Calculated properties

When In₂GaAlO₆ [No. 8] is calculated with PBEsol, the enthalpy of formation is -2.00 eV/atom.

We ran PBE on InGa₃O₆ [No. 146] (uniaxially strained by +0.75% along [0001]) and found that its calculated energy band gap is 2.12 eV. In the lab, (In0.25Ga0.75)2O3 (alloy) shows a band gap of 4.55 eV (PLD film).

We ran GFN1-xTB (tight binding) on TiSi₃C₄ [No. 115] and found that its Debye temperature (elastic) is 754.2 K.

When HfSeTe [No. 156] is calculated with PET-OMat-S (machine-learned potential) (remark: doubtful: it includes the strain energy of another functional's geometry), the enthalpy of formation is -1.06 eV/atom.

When MnFePt₆ [No. 123] (+0.8% (100) biaxial strain) is calculated with PBE, the density of states within about 0.2 eV of the Fermi energy is 0.808 states/eV per atom, the spin polarisation in the vicinity of the Fermi level is 2.84 % and the largest local spin magnetic moment μ_spin is 3.808 Bohr magnetons.

When In₂SeS [No. 187] is calculated with PBE+D3(BJ), the ⟨dNN⟩ is 2.598 Å, the cell parameter a is 3.960 Å and the mean distance d_avg of the 4 nearest atoms from the In site is 2.647 Å.

We ran PBE on Pb₂BiTaO₆ [No. 148] (uniaxially strained by +1% along [112̄0]) and found that its calculated smallest valence-to-conduction band gap at the same k-point is 1.999 eV.

When Mg3Zn5O8 [P3m1] (+1% uniaxial strain along [1-100]) is calculated with PBE, the CBM effective mass is 0.25 mₑ.

We ran PBEsol on VCoSi [No. 62] (+3% (001) biaxial strain, out-of-plane dimension fixed) (remark: doubtful: the average over energy may be far from the value at the Fermi level itself, and can even change the other way) and found that its density of states within about 0.4 eV of the Fermi energy is 0.827 states/eV per atom.

When TiWCu2 [Pmm2] is calculated with r2SCAN (remark: doubtful: it includes the strain energy of another functional's geometry), the enthalpy of formation is 0.27 eV/atom.

We ran PBEsol on IrGa3 [P42/mnm] and found that its cell parameter a is 6.509 Å, its c is 6.609 Å, its density is 9.521 g/cc and its ⟨dNN⟩ is 2.451 Å. As measured, it has a = 6.465, c = 6.568 Å (powder XRD).

When Ga2PSb [R3m] (on the lattice of In2PSb) is calculated with HSE03, the calculated energy band gap is 0.00 eV.

We ran HSE06+D3(BJ) on GaAl₃S₆ [No. 146] (+1.6% (0001) biaxial strain) and found that its calculated energy band gap is 2.79 eV.

When lanthanum oxyselenide [No. 164] (uniaxially strained by +2% along [0001]) is calculated with PET-OMat-S (machine-learned potential), the average volume per atom is 21.1 Å^3/atom. Experiment gives unstrained La2O2Se (P-3m1) a volume of 20.44 Å³/atom (diffraction).

We ran PBEsol on SrCaHf₂O₆ [No. 38] and found that its average volume per atom is 12.7 Å^3/atom.

We ran PBEsol on Fe₇Pt₈Ni [No. 65] (P = 4 GPa) and found that its density of states within about 0.4 eV of the Fermi energy is 0.879 states/eV per atom, its spin polarisation in the vicinity of the Fermi level is -29.76 % and its largest local spin magnetic moment μ_spin is 2.870 Bohr magnetons.

When wurtzite cadmium monoxide is calculated with PBE, the average volume per atom is 17.2 Å^3/atom. Measurements on CdO (Fm-3m) find a volume of 12.94 Å³/atom (diffraction).

We ran r2SCAN on niobium(IV) oxide [No. 12] and found that its density of states within about 0.4 eV of the Fermi energy is 0.268 states/eV per atom.

We ran r2SCAN on VMoGeSi₃ [No. 38] (P = 4.5 GPa) and found that its average volume per atom is 13.1 Å^3/atom.

We ran PBE on VNb₂TaS₈ [No. 65] and found that its density of states within about 0.4 eV of the Fermi energy is 0.567 states/eV per atom and its spin polarisation in the vicinity of the Fermi level is 15.36 %.

When Fe₂OF₃ [No. 63] is calculated with LDA+U (remark: not the ground state; doubtful), the density of states within about 0.4 eV of the Fermi energy is 0.326 states/eV per atom and the spin polarisation in the vicinity of the Fermi level is -100 %.

We ran r²SCAN+rVV10 on PbSnSe3 [R3m] and found that its average volume per atom is 27.5 Å^3/atom.

We ran WC on HfMo2N3 [P63/mmc] (remark: doubtful: it includes the strain energy of another functional's geometry) and found that its enthalpy of formation is -0.87 eV/atom.

We ran PBEsol on Pb₃F₅I [No. 36] (P = 4.5 GPa) and found that its cell parameter a is 4.168 Å, its unit cell dimension b is 7.237 Å, its c is 21.60 Å, its density is 8.600 g/cc, its ⟨dNN⟩ is 2.501 Å and its minimum first-shell coordination distance d_min of Pb is 2.279 Å.